## Ba3Au4In4 (space group I-43m)
r2SCAN results
Ba 5d projected DOS at the Fermi level (states/eV per Ba atom): 1.37
Au 5d projected DOS at the Fermi level (states/eV per Au atom): 0.11
In 5s projected DOS at the Fermi level (states/eV per In atom): 0.068
In 5p projected DOS at the Fermi level (states/eV per In atom): 1.12

## InCo$_{5}$La$_{11}$ (space group No. 12)
r2SCAN results
avg. Bader vol. (La): 28.7 Å³
avg. Bader vol. (Co): 25.4 Å³
avg. Bader vol. (In): 44.9 Å³

## Tl$_{2}$Pt$_{3}$ (space group No. 194)
r2SCAN results
theoretical fundamental gap including spin–orbit effects: 0.00 eV
measured: band gap 0 eV (a metal, no gap)

## CuLiSbO$_{4}$ (space group No. 74)
r2SCAN results
heat of formation: -1.5 eV atom⁻¹

## CuPd$_{6}$Ni (space group No. 123)
r2SCAN results
net magnetization: 0.3 μB per atom

## ThRh2Si2 (space group I4/mmm)
r2SCAN results
electric field gradient V$_{zz}$ at Si: 1.48 ×10²¹ V/m²
quadrupole asymmetry parameter for silicon: 0.00

## CoNiTe$_{2}$ (space group No. 115)
r²SCAN+rVV10 results
DOS at the Fermi level (SOC included): 0.61 per eV per atom

## Fe$_{3}$Ca$_{2}$B$_{5}$ (space group No. 5)
r2SCAN results
volume dependence of the magnetic moment, ∂ln m/∂ln V: 4.66
bulk modulus: 117 GPa

## PbNpBr6 (space group R-3)
r²SCAN+rVV10 results
effective density of states in the valence band at 300 K: 1.7e+20 cm^-3
VB1–VB2 splitting in the spin channel of the VBM: 0.06 eV
depth of the opposite-spin valence-band top below the VBM: 0.32 eV

## Bi$_{2}$AuIrBa (space group No. 11)
r²SCAN+rVV10 results
Ba 5d projected DOS at the Fermi level (states/eV per Ba atom): 0.31
Ir 5d projected DOS at the Fermi level (states/eV per Ir atom): 0.72
Au 5d projected DOS at the Fermi level (states/eV per Au atom): 0.086
Bi 6s projected DOS at the Fermi level (states/eV per Bi atom): 0.057
Bi 6p projected DOS at the Fermi level (states/eV per Bi atom): 0.43

## Sm2NiSnO6 (space group P21/c)
r²SCAN+U results
average QTAIM charge of Sm: 2.20 e
average QTAIM charge of Ni: 1.33 e
average QTAIM charge of Sn: 2.51 e
average QTAIM charge of O: -1.37 e

## Pb$_{2}$Ca$_{6}$NCl (space group No. 225)
r²SCAN+rVV10 results
electric field gradient V$_{zz}$ at Ca: -3.81 ×10²¹ V/m²
quadrupole asymmetry parameter for calcium: 0.00
magnitude of the Ca quadrupole coupling constant: 3.76 MHz
highest zero-field quadrupole resonance frequency of the Ca nuclei: 0.805 MHz
electric field gradient V$_{zz}$ at Pb: 0.00 ×10²¹ V/m²
electric field gradient V$_{zz}$ at N: 0.00 ×10²¹ V/m²

## AuPt$_{2}$PdBa$_{8}$ (space group No. 10)
r2SCAN results
Ba 5d projected DOS at the Fermi level (states/eV per Ba atom): 0.45
Pd 4d projected DOS at the Fermi level (states/eV per Pd atom): 0.036
Pt 5d projected DOS at the Fermi level (states/eV per Pt atom): 0.045
Au 5d projected DOS at the Fermi level (states/eV per Au atom): 0.014

## TlMgGd$_{2}$ (space group No. 225)
r2SCAN results
volume: 28 Å3/atom

## IrFe$_{3}$ (space group No. 59)
r2SCAN results
elastic stiffness constant C$_{11}$: 360 GPa
elastic stiffness constant C$_{12}$: 76.3 GPa
elastic stiffness constant C$_{13}$: 83.7 GPa
elastic stiffness constant C$_{22}$: 360 GPa
elastic stiffness constant C$_{23}$: 151 GPa
elastic stiffness constant C$_{33}$: 340 GPa

## YbCs$_{2}$Cl$_{4}$ (space group No. 139)
r²SCAN+rVV10 shifted to the HSE06 gap results
energy at which direct absorption first reaches 1 per micrometre: 3.29 eV
theoretical energy difference ΔE (absorption onset minus band gap): 0.46 eV
energy at which direct absorption first reaches 10 per micrometre: 4.03 eV
α at 589 nm (direct transitions only): 0.00 per μm
theoretical maximum power conversion efficiency of a 0.5 μm thick solar cell from direct absorption: 2.9 %